First-principles data

MS0 predicts that Cs3Rb2AuSbAs (R3m) has a m_e* of 0.24 m_0.
PET-OMat-S (machine-learned potential) predicts that CuNb3 (Pm-3n) (on the lattice of Nb3Au) has a Voigt–Reuss–Hill shear modulus of 48.52 GPa, a polycrystalline Young's modulus (Hill) of 129.1 GPa, a C11 of 239.6 GPa, a C12 of 71.09 GPa, a C44 of 32.95 GPa and a VRH Poisson's ratio of 0.331.
MS-B86bl predicts that SrMn2N3 (Cmcm) (-2.25% biaxial strain in the (010) plane) has a computed energy gap of 0.00 eV.
r2SCAN+rVV10 gives C2N2Te3 (Pnma) a m_e* of 0.63 m_0.
r2SCANh predicts that CuLaF6 (R-3m) has a computed energy gap of 2.83 eV.
r2SCAN predicts that Pt3Nb3Ge2Si (P-62m) has a DOS near E_F (about ±0.2 eV) of 0.726 states/eV per atom.
r2SCAN gives PtLa4SeS2 (Imma) (Imma order with 46% unlike pairs) a D_calc of 6.849 g/cm3, an avg. NN distance r_NN of 2.954 angstrom, a unit cell dimension a of 8.363 angstrom, a lattice parameter b of 8.517 angstrom and a unit cell dimension c of 12.17 angstrom.
PBEsol predicts that Ga2Cr2Y (I4/mmm) has a mean atomic volume of 16.8 Å^3/atom.
r2SCAN gives ordered In0.75Ga0.25P (I-42m) (on the lattice of In3GaAs4) a Voigt–Reuss–Hill shear modulus of 35.72 GPa, a polycrystalline Young's modulus (Hill) of 83.88 GPa, a C11 of 77.78 GPa, a C12 of 25.40 GPa and a C13 of 25.72 GPa.
TASK gives boron antimonide (P42/mnm) (+2.4% shear strain between [110] and [001]) a m_e* of 0.36 m_0.
LDA gives SnS2O6 (P-3m1) a mean atomic volume of 14.2 Å^3/atom.
r2SCAN gives InScAu2S4 (P2221) (remark: doubtful: it includes the strain energy of another functional's geometry) an E_form of -0.79 eV per atom.
HSE06 gives Hg2ZnS2Se (Cmc21) a D_calc of 6.769 g/cm3, an avg. NN distance r_NN of 2.441 angstrom, a unit cell dimension a of 12.32 angstrom, a lattice parameter b of 7.168 angstrom, a unit cell dimension c of 6.777 angstrom and an average of the 4 shortest interatomic distances from the Zn site of 2.413 angstrom.
r2SCAN gives Au3Y2Si (Pmm2) (+0.5% biaxial strain in the (100) plane) (remark: doubtful) a strain energy of 0.901 meV per atom.
SevenNet-l3i5 (machine-learned potential) predicts that NiCo2Fe2 (R3m) (remark: without LO-TO splitting) has a maximum zone-center phonon frequency (no LO-TO splitting) of 351 1/cm.
WC predicts that L10 PtFe (P4/mmm) (remark: not the ground state) has a mean atomic volume of 13.5 Å^3/atom. Experimentally, it has a volume of 13.80 Å³/atom (diffraction).